Calculated properties

Compound, Space group, Case, observed, Method, Volume [Å³ per atom]
NiAs-type AlP, "P63/mmc, No. 194", P = 2 GPa, -, HSE12s, 15.6
Ti3Ag intermetallic, "Pm-3n, No. 223", -, Ti3Ag (P4/mmm): volume 17.31 Å³/atom (diffraction), EAM (force field), 18.3
BaSr4Ca intermetallic, "P4/mmm, No. 123", -, -, HSEsol, 53.8
ordered CdS0.75Te0.25, "Cm, No. 8", -, -, vdW-DF-cx, 27.4
Ca2CN2Cl2, "C2/m, No. 12", -, -, PBEsol, 17.8
ordered ZnS0.25Te0.75, "R3m, No. 160", -, -, r2SCAN, 26.3
BiMoN3, Cmcm, -3% biaxial strain in the (001) plane, -, WC, 13.8
SnFCl, "P4/nmm, No. 129", -, SnFCl (Pnma): volume 22.59 Å³/atom (diffraction), r2SCAN, 19.7